Calculated properties

When BiMoO4 (P-1, triclinic) is calculated with r²SCAN+rVV10, the cell volume per atom is 14 Å^3/atom.

When ReIr2 (I41/amd) is calculated with r2SCAN meta-GGA, the ΔEf is -0.2 eV per atom.

When CuSiO3 (Pmma) is calculated with r²SCAN+U+rVV10, the bulk modulus is 64 GPa.

When BaCo2SnN2 (Cmmm, orthorhombic) is calculated with r2SCAN meta-GGA, the calculated bandgap energy is 0.0 eV.

When Fe (P63/mmc, hexagonal) is calculated with r2SCAN meta-GGA, the cell volume per atom is 12 Å^3/atom. Experimentally, Fe (Im-3m) has a volume of 11.78 Å³/atom (298 K, diffraction).

When IrVO3 (P-31m) is calculated with r2SCAN meta-GGA, the cell volume per atom is 10 Å^3/atom.

When InGe2As (I-42d, tetragonal) (start: HSE06) is calculated with G₀W₀@HSE06 with spin-orbit coupling, the G0W0 class margin is 0.15 eV, the E_inv (G0W0, negative for inverted bands) is -0.32 eV and the lasting inversion energy from one-shot GW is -0.15 eV.

When Ni14O13F2 (R-3m, rhombohedral) is calculated with r²SCAN+U+rVV10, the maximum local moment m_max is 1.69 μ_B, the μ_0M_s is 0.00 T and the energetic preference for ferromagnetism over the lowest-lying alternative ordering is -104 meV per magnetic atom.

When Li5NiN2 (P-3m1, trigonal) is calculated with DFT (PBEsol), the bulk modulus is 58 GPa.

When Hf5FePd14 (P4/m, tetragonal) is calculated with r2SCAN meta-GGA, the cell volume per atom is 16 Å^3/atom.

When Mg2Zn2NiO5 (R-3m, rhombohedral) is calculated with HSE06 hybrid DFT, the calculated bandgap energy is 3.8 eV.

When MnZn2P2 (P-4m2, tetragonal) is calculated with r²SCAN+rVV10, the cell volume per atom is 18 Å^3/atom.